First-principles data

Task: estimate the PBE result for NaGdGa6 (P4/mmm).
Answer: net spin moment 0.88 μB/atom

Task: estimate the PBEsol result for YCu (Pm-3m) (at 3 GPa).
Answer: lattice constant a 3.384 Å, density 6.532 g/cc, average nearest-neighbor distance ⟨dNN⟩ 2.931 Å, smallest first-neighbour distance of copper 2.931 Å, maximum distance from Cu to its first-shell neighbors 2.931 Å and ΔV/V0 -3.507 %
Measurements on YCu (CsCl type, Pm-3m) at ambient pressure find a = 3.476 Å (298 K).

Task: estimate the PET-MAD-S 1.6 (machine-learned potential) result for Mg3ZnO4 (Pm-3m) (+1.6% biaxial strain in the (001) plane, other dimensions held).
Answer: strain energy Es 5.411 meV/atom and mean biaxial stress (tension positive) 5.500 GPa

Q: What does PET-OMAD-S (machine-learned potential) give for Ta3Al5 (P4/mmm)?
A: The volume is 16.0 Å^3/atom.

Q: What does r2SCAN give for MgZn3O4 (P3m1) (under biaxial strain of -2% in the (0001) plane)?
A: The volume is 11.6 Å^3/atom.

Q: What does PBE give for a 2D form of TiTe2 (cell parameters taken from MoTe2)?
A: The density of states N(E) averaged over approximately EF ± 0.4 eV is 0.570 states/eV per atom.

Q: What does PBEsol give for Fe5Co4Pd (P4/m)?
A: The E_f is 0.02 eV per atom.

Task: estimate the r²SCAN+rVV10 result for Al2SeS (P-6m2) (remark: without LO-TO splitting).
Answer: maximum zone-center phonon frequency (no LO-TO splitting) 485 1/cm

Q: What does PBEsol give for L10 FePd?
A: The volume is 13.2 Å^3/atom.

Task: estimate the PBE result for RuPdSi4 (R-3m) (under biaxial strain of -0.5% in the (0001) plane).
Answer: volume 15.6 Å^3/atom

Task: estimate the LDA result for Fe2Co3MnNi2 (Pmmm).
Answer: density of states N(E) averaged over approximately EF ± 0.2 eV 1.325 states/eV per atom, spin polarization near the Fermi level 2.63 % and largest local spin magnetic moment μ_spin 2.498 μ_B

Task: estimate the EDIP (force field) result for 3C-SiC (F-43m) (under biaxial strain of +2% in the (111) plane).
Answer: volume 10.7 Å^3/atom
In experiments on unstrained SiC (F-43m), the volume is 10.35 Å³/atom (diffraction).